1. Zn2PbSrO2S2 in P3m1, No. 156: r2SCAN+rVV10 CBM effective mass 0.30 m_0
2. VBiF6 in Fm-3m, No. 225: r²SCAN density 4.196 g/cc, mean nearest-neighbor separation 1.980 angstrom, lattice parameter along the a axis 8.396 angstrom, average of the 6 shortest interatomic distances from the Bi site 2.258 angstrom
3. C4H5NO4S in P-1, No. 2: rVV10 atomic volume 9.9 Å³ per atom; vs experimental value: volume = 10.29 Å³/atom (150 K, diffraction)
4. Co3NbTi2 in Amm2, No. 38, at 10 GPa: optPBE-vdW magnetization M 0.34 Bohr magnetons per atom
5. SnAu6Pd in I4/mmm, No. 139: PET-OMat-S (machine-learned potential) lowest Γ-point phonon frequency excluding acoustic modes (imaginary reported as negative) 37.33 cm⁻¹
6. WReS3Se in P3m1, No. 156: HSE06+D3(BJ) DOS near E_F (about ±0.4 eV) 0.220 states/eV per atom, spin polarization P close to the Fermi level 70.45 %, max. atomic spin moment m_s 0.743 μ_B
7. BiAg4 in C2/m, No. 12, on the lattice of Ag4Sn: r2SCAN+SOC DOS near E_F (about ±0.2 eV) 0.232 states/eV per atom
8. ZnSbAs in P3m1, No. 156, -3% biaxial strain in the (0001) plane: PBEsol atomic volume 20.4 Å³ per atom
9. ordered SnS0.5Se1.25Te0.25 in P3m1, No. 156: r2SCAN+D3(BJ) ΔH_f -0.41 eV atom⁻¹
10. MnLi2Cl4 in I-42m, No. 121, +1.6% biaxial strain in the (001) plane: WC magnetization M 0.71 Bohr magnetons per atom
11. AlSbSe in Cm, No. 8: LAK computed energy gap 1.45 eV
12. HfMnPt2 in P4/mmm: PET-OMat-S (machine-learned potential) (remark: without LO-TO splitting) highest optical phonon frequency at Γ 207 cm⁻¹
13. 4H-silver in P6_3/mmc, No. 194, -3% uniaxial strain along [0001], other dimensions held: AM05 DOS near E_F (about ±0.2 eV) 0.275 states/eV per atom, average electron speed at the Fermi level 13.49 10⁵ m/s
14. ordered PbCdS1.5Te0.5 in Amm2, No. 38: PBEsol atomic volume 29.7 Å³ per atom
15. Co5V4Sb5 in I-4, No. 82, +2% biaxial strain in the (100) plane, other dimensions held: PBEsol (remark: doubtful) reciprocal of the direction-averaged inverse hole effective mass 1.661 m_0
16. rhombohedral AgBiSe2 in R-3m: HSE06 computed direct band gap 1.516 eV, median optical transition energy E_med 3.209 eV
17. CaGe4O9 in C2, No. 5, +1% biaxial strain in the (010) plane: HSE06 computed direct band gap 5.057 eV
18. iron(III) selenide in R-3c, No. 167: r²SCAN atomic volume 16.2 Å³ per atom
19. Al2Mg3Se6 in R3, No. 146: PET-OMAD-S (machine-learned potential) atomic volume 26.0 Å³ per atom
20. CaLaCuS3 in Cmcm: r²SCAN ΔH_f -1.91 eV atom⁻¹
21. LiCu2Au in I-4m2, No. 119: optB88-vdW atomic volume 13.6 Å³ per atom
22. WNiSe4 in P2/c, No. 13, +1.5% uniaxial strain along [100]: WC computed energy gap 0.00 eV
23. Mo5Ti2 in C2/m, No. 12: PBEsol DOS near E_F (about ±0.2 eV) 0.737 states/eV per atom
24. Ti2TaO6 in P312, No. 149: PBEsol DOS near E_F (about ±0.4 eV) 0.577 states/eV per atom, spin polarization P close to the Fermi level 26.72 %, max. atomic spin moment m_s 0.297 μ_B, E_rel (reference: P-31m ordering, 67% unlike pairs) 52.14 meV per atom